Calculated properties

SevenNet-0 (machine-learned potential) predicts that HfNbMn2 in P4/mmm, tetragonal has a heat of formation of -0.18 eV per atom. optB88-vdW predicts that C6H2B2Cl2S4 in P-1 (at 2 GPa) (remark: doubtful) has a hole eff. mass (directional harmonic avg.) of 2.170 m0. SG4 predicts that NbMo3Se7Te in P3m1, trigonal has a density of electronic states g(E) within roughly 0.4 eV on either side of the Fermi level of 0.265 states/eV per atom. PBEsol+SOC predicts that V6NiBi2 in P-62m, hexagonal (lattice fixed to that of Ti6NiBi2) has a calculated VBM–CBM gap of 0.00 eV. DFT (r2SCAN) predicts that Pt in Fm-3m has a bulk modulus B of 274 GPa. Experiment gives Pt (Fm-3m) a bulk modulus of 280 GPa (isothermal). GAM gives In4Al2Sb3As3 in P-4m2, tetragonal (remark: without LO-TO splitting) a highest Γ-point phonon frequency of 307 cm-1. DFT (r2SCAN) predicts that ordered Cu2Zn0.5Hg0.5GeSSe3 in Cm, monoclinic ((001)-plane biaxial strain: +1.5%) has a volume of 22.0 Å³ per atom. DFT (r2SCAN) predicts that TiVGe4 in F222, orthorhombic ((001)-plane biaxial strain: +1.6%) has a unit-cell parameter a of 5.003 Å, a cell parameter along the b axis of 8.640 Å, a cell length c of 8.599 Å, a D_calc of 6.957 g/cc, an average nearest-neighbor distance ⟨dNN⟩ of 2.588 Å and a shortest bond length from Ti to its first coordination sphere of 2.586 Å. OFR2 predicts that Co5Ir in P4/mmm has a heat of formation of 0.07 eV per atom. MACE-MPA-0 (machine-learned potential) predicts that beta-Li3TaO4 has a volume of 9.7 Å³ per atom. When it is measured, the volume is 9.43 Å³/atom (293 K, diffraction). DFT-PBEsol gives Zr3Ta3In2 in I4mm, tetragonal (lattice fixed to that of Ta3Nb3In2) a bulk modulus B of 183 GPa. DFT (r2SCAN) predicts that HfN in P-62m, hexagonal ((0001)-plane biaxial strain: +3%) has a unit-cell parameter a of 5.540 Å, a cell length c of 2.983 Å, a D_calc of 12.10 g/cc, an average nearest-neighbor distance ⟨dNN⟩ of 2.226 Å, a shortest bond length from Hf to its first coordination sphere of 2.211 Å and a maximum distance from Hf to its first-shell neighbors of 2.257 Å. In experiments on unstrained HfN (NaCl type, Fm-3m), the density is 13.8 g/cm³ (X-ray density). DFT (r2SCAN) predicts that In5CN4 in I4/m, tetragonal ((110)-plane biaxial strain: +0.75%) has a density of electronic states g(E) within roughly 0.2 eV on either side of the Fermi level of 0.469 states/eV per atom, an E_strain of 1.279 meV/atom and an average in-plane normal stress (+ tensile, − compressive) of 2.261 GPa. DFT-PBEsol gives ordered Al0.5Ga0.5P0.5Sb0.5 in Pm, monoclinic a heat of formation of -0.23 eV per atom. PET-OMat-S (machine-learned potential) predicts that Nb2Rh3 in I4/mmm has a stiffness matrix element C11 of 230.7 GPa, a stiffness matrix element C12 of 265.5 GPa, a stiffness matrix element C13 of 139.1 GPa, a stiffness matrix element C33 of 303.0 GPa and a stiffness matrix element C44 of 56.47 GPa. DFT (r2SCAN) predicts that Rh2Pd3 in R-3m, rhombohedral (8 GPa) has a density of electronic states g(E) within roughly 0.2 eV on either side of the Fermi level of 1.609 states/eV per atom. DFT-PBEsol gives Nb3Mo5 in Imm2, orthorhombic a bulk modulus B of 243 GPa. PET-MAD-S 1.6 (machine-learned potential) gives VMoP2 in P-6m2 a Hill-averaged shear modulus GH of 144.2 GPa, a Young's modulus E in the Hill approximation of 344.3 GPa, a maximum phonon frequency at Γ (simulation cell) of 444.2 cm-1, a configurational energy (P63/mmc ordering taken as zero) of 27.59 meV/atom, a Poisson's ratio νH in the Hill approximation of 0.194 and an isotropic aggregate VP of 7.781 km/s. DFT (r2SCAN) gives Ti4ZnRh in P4/nmm, tetragonal (16 GPa) a relative change in volume ΔV/V0 of -8.776 %. evGW0@r²SCAN gives Ag3SO3F3 in R3, rhombohedral a calculated VBM–CBM gap of 2.60 eV. GLLB-SC predicts that ordered Zn0.5Hg0.5S in P21/m, monoclinic (lattice fixed to that of CdHgS2) has a hole eff. mass (directional harmonic avg.) of 0.424 m0. SOGGA predicts that Pt4CoRhCu8 in P2/m has a density of electronic states g(E) within roughly 0.4 eV on either side of the Fermi level of 0.636 states/eV per atom, a degree of spin polarisation around EF of -26.12 % and a maximum site-projected spin moment of 1.655 μB. DFT (LDA) gives cinnabar (HgS) in P3221 (at 1 GPa) a hole eff. mass (directional harmonic avg.) of 0.451 m0. DFT (r2SCAN) gives Sc5HfCu4 in P4/mmm a stiffness matrix element C33 of 139.7 GPa, a stiffness matrix element C44 of 48.52 GPa, a Poisson's ratio νH in the Hill approximation of 0.291, an isotropic aggregate VP of 4.983 km/s, a vt (polycrystal) of 2.703 km/s and a Debye temperature ΘD from the average sound velocity of 341.4 K.